First-principles data

KAsF₄ in #5, +1.5% biaxial strain in the (001) plane | HSE06 | calculated minimum direct band gap: 6.421 eV
CdPbF6 in R-3 | optB88-vdW | calculated minimum direct band gap: 1.997 eV
Al4TeSeS2 in R3m, at 4 GPa | DD-r2SCANH | calculated minimum direct band gap: 2.537 eV
Al5P2As2Sb in R3m, at 6 GPa | LDA (remark: doubtful: the gap is so narrow that the bands may be crossed or inverted) | calculated minimum direct band gap: 0.988 eV
Li₃PSe₄ in #31, at 3 GPa | M06 | calculated minimum direct band gap: 3.847 eV
ordered Sr₀.₇₅Ca₀.₂₅O in #221, -0.5% uniaxial strain along [001] | RS-DDH | calculated minimum direct band gap: 5.600 eV
double perovskite Ba₂ScSbO₆, +2.25% biaxial strain in the (001) plane | N12 | calculated minimum direct band gap: 3.362 eV; vs lab value: unstrained Ba2ScSbO6 (Fm-3m): band gap = 4.2 eV (powder, diffuse reflectance)
Sn₃Ge₂SiN₈ in #160, at 3 GPa | HSE06 | calculated minimum direct band gap: 2.108 eV
Al2S2IBr in Cm, +3.6% shear strain between [010] and [100] | DSH | calculated minimum direct band gap: 4.035 eV
InAl₄As₄P in #160 | r2SCAN | calculated minimum direct band gap: 1.638 eV
Ca₂CO₄ in #62 | HSE06 | calculated minimum direct band gap: 5.643 eV
tetragonal scheelite BiVO4 in I41/a, +1% uniaxial strain along [001] | GW (G₀W₀@r2SCAN) | calculated minimum direct band gap: 3.551 eV
GaSiCN in #156 | HSE06 | calculated minimum direct band gap: 4.173 eV
C₄N₆ in #64, at 4 GPa | HSE06+D3(BJ) | calculated minimum direct band gap: 2.766 eV
NaAgTe in #67 | DD-RSH-CAM | calculated minimum direct band gap: 3.224 eV
Tl₂SiF₆ in #225, on the lattice of Cs2SiF6 | v2-sregTM | calculated minimum direct band gap: 5.038 eV
CsBrF2 in R-3m | GW (G₀W₀@r2SCAN) | calculated minimum direct band gap: 7.142 eV
CuZn₂GaTe₄ in #121 | HSE06 | calculated minimum direct band gap: 1.682 eV
Te in #148, at 0.5 GPa | r2SCAN | calculated minimum direct band gap: 0.854 eV; vs lab value: Te (hexagonal, P3121) at ambient pressure: band gap = 0.32 eV (electrical conductivity)
Cd₆SeS₃Te₂ in #5, +3.6% shear strain between [100] and [010] | r2SCAN | calculated minimum direct band gap: 0.952 eV
ZnZrPbO₅ in #2 | HSE06 | calculated minimum direct band gap: 2.710 eV
RbBr₂ in #139 | HSE06 | calculated minimum direct band gap: 3.334 eV
ScGa2AlN4 in Pmm2 | HSE06 | calculated minimum direct band gap: 3.960 eV
zinc-blende MgSe in #216 | AM05 | calculated minimum direct band gap: 2.649 eV; vs lab value: band gap = 4.05 eV (zinc blende, 300 K)